DFT results

Task: estimate the rVV10 result for Zr2Sn2PtS10 (P-3m1) (at 1.5 GPa) (remark: without LO-TO splitting).
Answer: highest optical phonon frequency at Γ 346 cm⁻¹

In the lab, BaSbO3 (breathing-distorted cubic perovskite, Fm-3m) shows a smallest direct gap of 2.54 eV (powder, 300 K, diffuse reflectance spectroscopy).
Task: estimate the r²SCAN result for BaSbO3 (R-3).
Answer: calculated E_g (direct) 2.127 eV